Crystal & Symmetry & Case & Functional & Remark & Result & measured \\
\hline
Hf3Nb2C3N2 & I4/mmm & (110) surface, 9.0 Å film & HSE06 hybrid DFT & - & density of states within about 0.2 eV of the Fermi level 0.210 states/eV per atom & - \\
(100) tetragonal CaSrSi4 surface & #119 & 10.8 Å thick layer & r2SCAN meta-GGA & doubtful & density of states within about 0.2 eV of the Fermi level 0.359 states/eV per atom & - \\
(010) orthorhombic SnAg5 surface & #65 & 12.1 Å thick layer & r2SCAN meta-GGA & - & density of states within about 0.2 eV of the Fermi level 0.380 states/eV per atom & - \\
(100) tetragonal Mn2HfP2 surface & #139 & 3.8 Å thick layer & PBEsol+SOC & - & density of states within about 0.2 eV of the Fermi level 0.690 states/eV per atom; largest spin moment on one atom 3.055 μB; largest orbital moment on one atom, in size 0.025 μB & - \\
(110) tetragonal Ni2FeMn3 surface & #123 & 4.0 Å thick layer & r2SCAN meta-GGA & - & density of states within about 0.2 eV of the Fermi level 0.559 states/eV per atom; spin polarisation near the Fermi level -34.19 %; largest spin moment on one atom 3.963 μB & - \\
Ni2AgIn2 & P3m1 & (11-20) surface, 4.3 Å film & r2SCAN meta-GGA & doubtful & density of states within about 0.2 eV of the Fermi level 0.676 states/eV per atom & - \\
(100) monoclinic AgMo5 surface & #12 & 7.7 Å thick layer & BEEF-vdW & - & density of states within about 0.2 eV of the Fermi level 0.835 states/eV per atom & - \\
tetragonal InMnTi2 & #123 & - & WC & - & density of states within about 0.2 eV of the Fermi level 0.481 states/eV per atom; mean Fermi velocity 2.421 10⁵ m/s & - \\
SnInAu2 & - & (11-20) surface slab, thickness ≈ 8 Å, indices referred to the ordered cell, Al substituted for the outermost In & HSE06 hybrid DFT & - & density of states within about 0.2 eV of the Fermi level 0.237 states/eV per atom & - \\
orthorhombic AuPtCa2 & #38 & - & DFT (PBEsol) & - & density of states within about 0.2 eV of the Fermi level 0.348 states/eV per atom; mean Fermi velocity 6.788 10⁵ m/s & - \\
(10-11) rhombohedral In6Ag7 surface & #166 & 14.4 Å thick layer & DFT (PBEsol) & - & density of states within about 0.2 eV of the Fermi level 0.285 states/eV per atom & - \\
(010) monoclinic CuHf2Ge surface & #11 & 5.6 Å thick layer & r2SCAN meta-GGA & - & density of states within about 0.2 eV of the Fermi level 0.809 states/eV per atom & - \\
(11-20) trigonal Ga2MoTa3C2 surface & #156 & 4.6 Å thick layer & vdW-DF3-opt1 & - & density of states within about 0.2 eV of the Fermi level 0.571 states/eV per atom & - \\
Fe3PtNi3 & I4mm & (100) surface, 3.8 Å film & r2SCAN meta-GGA & - & density of states within about 0.2 eV of the Fermi level 0.780 states/eV per atom; spin polarisation near the Fermi level -58.84 %; largest spin moment on one atom 3.255 μB & - \\
hexagonal Al3PdCa3Ge2 & #189 & - & r2SCAN meta-GGA & doubtful & density of states within about 0.2 eV of the Fermi level 0.392 states/eV per atom & - \\
(001) monoclinic Nb10Ti surface & #12 & 6.2 Å thick layer & DFT (PBEsol) & - & density of states within about 0.2 eV of the Fermi level 1.105 states/eV per atom & - \\
(001) monoclinic Ga2Sr2Ge surface & #12 & 10.5 Å thick layer & DFT (PBEsol) & - & density of states within about 0.2 eV of the Fermi level 0.459 states/eV per atom & - \\
Ca2LaNi & P4mm & (110) surface, 5.0 Å film & HSE06 hybrid DFT & - & density of states within about 0.2 eV of the Fermi level 0.720 states/eV per atom & - \\
(001) monoclinic Ga4Au2Sc3 surface & #12 & 21.9 Å thick layer & r2SCAN meta-GGA & - & density of states within about 0.2 eV of the Fermi level 0.425 states/eV per atom & - \\
(11-20) trigonal BiLa3S2 surface & #164 & 6.4 Å thick layer & LDA (VWN) & - & density of states within about 0.2 eV of the Fermi level 0.514 states/eV per atom & - \\
tetragonal La3Si2C2 & #139 & - & HSE06 hybrid DFT & - & density of states within about 0.2 eV of the Fermi level 0.564 states/eV per atom & - \\
(101) tetragonal Ti2Sr3O6 surface & #139 & 7.6 Å thick layer & DFT (PBEsol) & - & density of states within about 0.2 eV of the Fermi level 0.515 states/eV per atom & - \\
ScAuAg & P4/nmm & (100) surface, 8.8 Å film & DFT (PBEsol) & - & density of states within about 0.2 eV of the Fermi level 0.597 states/eV per atom & - \\
cubic Zn2AgSc & #216 & - & DFT-LDA & - & density of states within about 0.2 eV of the Fermi level 0.430 states/eV per atom; mean Fermi velocity 5.788 10⁵ m/s & - \\
Zr2NiCu & P21/m & (001) surface, 5.9 Å film & DFT-LDA & - & density of states within about 0.2 eV of the Fermi level 1.158 states/eV per atom & - \\
(11-20) trigonal CuAg3Co2 surface & #156 & 8.1 Å thick layer & r2SCAN meta-GGA & - & density of states within about 0.2 eV of the Fermi level 0.465 states/eV per atom; spin polarisation near the Fermi level -22.05 %; largest spin moment on one atom 2.063 μB & - \\
tetragonal Ir2ErSi2 & #139 & - & HSE06 hybrid DFT & - & density of states within about 0.2 eV of the Fermi level 0.232 states/eV per atom; spin polarisation near the Fermi level 4.44 %; largest spin moment on one atom 3.005 μB & ordered moment = 8.76 μB (for Er, neutron diffraction and Mössbauer study) \\
ScYSb2 & - & (001) surface slab, approximately 8 Å thick, {110} in cubic notation, with bismuth replacing the outermost antimony & PBEsol+SOC & - & density of states within about 0.2 eV of the Fermi level 0.434 states/eV per atom & - \\
(110) cubic AlPdPtMg surface & #216 & 17.4 Å thick layer & HISS & - & density of states within about 0.2 eV of the Fermi level 0.306 states/eV per atom & - \\
(10-10) trigonal CuNiSb2 surface & #164 & 14.0 Å thick layer & DFT-LDA & - & density of states within about 0.2 eV of the Fermi level 0.400 states/eV per atom & - \\
Sc4RhAu2Ag & R-3m & (11-20) surface, 9.4 Å film & HSE03 & - & density of states within about 0.2 eV of the Fermi level 0.709 states/eV per atom & - \\
(10-10) hexagonal In3Pd2Ca3Ge surface & #189 & 6.6 Å thick layer & HSE12s & doubtful & density of states within about 0.2 eV of the Fermi level 0.463 states/eV per atom & - \\